DFT results

PrPd2Sb2 (I4/mmm, tetragonal) by PBE -> volume per atom 23.2 A^3/atom
HgTe (F-43m) by optB88-vdW -> volume per atom 37.7 A^3/atom; vs observed: volume 34.01 Å³/atom (diffraction)
Al7P6As (R3m, rhombohedral) by PBEsol -> volume per atom 20.8 A^3/atom
FeNi2O3 (P-3m1, trigonal), +1.6% isotropic strain within the (10-10) plane by PBEsol (remark: not the ground state) -> volume per atom 9.2 A^3/atom
greenockite (CdS) by CHGNet 0.3.0 (machine-learned potential) -> volume per atom 26.2 A^3/atom; vs observed: volume 25.12 Å³/atom (diffraction)
MgCd3O4 (Pmm2, orthorhombic), at 10 GPa by SevenNet-0 (machine-learned potential) -> volume per atom 12.0 A^3/atom
chalcopyrite AgAlTe2, +1.6% isotropic strain within the (001) plane by PBE -> volume per atom 31.8 A^3/atom; vs observed: unstrained AgAlTe2 (I-42d): volume 29.31 Å³/atom (diffraction)
CoNi3Si4 (Pm, monoclinic) by PBE -> volume per atom 12.1 A^3/atom
TiTaCo3Al3 (Pmm2, orthorhombic) by MACE-MPA-0 (machine-learned potential) -> volume per atom 13.6 A^3/atom
MgSnGe2Sb4 (Cm, monoclinic), +3% uniaxial strain parallel to [010] by MACE-MPA-0 (machine-learned potential) -> volume per atom 27.1 A^3/atom
Zr4GeP7 (Pm, monoclinic) by r²SCAN -> volume per atom 17.0 A^3/atom
W2SSe3 (P3m1, trigonal) by GFN1-xTB (tight binding) -> volume per atom 18.3 A^3/atom
Nb2FeB2 (Pmc2_1, orthorhombic) by PBE -> volume per atom 11.5 A^3/atom
AgCu4NiSn2 (Pm, monoclinic), +0.8% isotropic strain within the (010) plane by MACE-MPA-0 (machine-learned potential) -> volume per atom 15.1 A^3/atom
GaAlP2 (P3m1, trigonal) by MS2 -> volume per atom 20.6 A^3/atom
NiSi3P4 (I-42m, tetragonal), at 6 GPa by r²SCAN -> volume per atom 16.5 A^3/atom; vs observed: NiSi3P4 (I-42m) at ambient pressure: volume 17.22 Å³/atom (diffraction)
B2AsSb (P3m1, trigonal), -2.4% isotropic strain within the (0001) plane by r²SCAN+rVV10 -> volume per atom 15.1 A^3/atom
AuCo4GaS8 (F-43m, cubic) by PBE -> volume per atom 16.3 A^3/atom
SnGeSi3 (R3m, rhombohedral) by PBEsol -> volume per atom 23.2 A^3/atom
SnGe6Si3 (Cm) by PBEsol -> volume per atom 22.9 A^3/atom
Sc2GeSiO7 (Cm), +1.6% biaxial strain in the (010) plane by rigid-ion Morse (force field) -> volume per atom 12.3 A^3/atom
InGaPAs (Pmm2, orthorhombic) by LDA -> volume per atom 23.4 A^3/atom
SnGeSi (Imm2) by r²SCAN -> volume per atom 25.4 A^3/atom
TiTa2Co9 (P4/mmm), at 2.5 GPa by PET-OMat-S (machine-learned potential) -> volume per atom 11.7 A^3/atom
Ag7CuNi4Sn4 (Pm, monoclinic), +1% isotropic strain within the (010) plane by PBE -> volume per atom 17.1 A^3/atom
Cd3S2Se (I4/mmm, tetragonal) by PET-MAD-S 1.6 (machine-learned potential) -> volume per atom 21.1 A^3/atom
AlBN2 (P-3m1, trigonal), at 2 GPa by SevenNet-0+D3(BJ) (machine-learned potential) -> volume per atom 10.7 A^3/atom
4H-SiC (P6_3mc, hexagonal), +1.5% isotropic strain within the (0001) plane by PBE -> volume per atom 10.8 A^3/atom; vs observed: unstrained SiC (R3m): volume 10.36 Å³/atom (diffraction)
gamma-InSe (R3m), +0.8% uniaxial strain along [11-20] by PBE+D3(BJ) -> volume per atom 29.4 A^3/atom
TaNbAsP (Pmm2, orthorhombic), -0.8% uniaxial strain parallel to [010] by PBEsol -> volume per atom 16.3 A^3/atom
La2YTaO7 (Cmmm, orthorhombic), at 10 GPa by PET-OMat-S (machine-learned potential) -> volume per atom 14.0 A^3/atom
orthorhombic NiGe by PET-OMat-S (machine-learned potential) -> volume per atom 13.6 A^3/atom; vs observed: volume 13.40 Å³/atom (diffraction)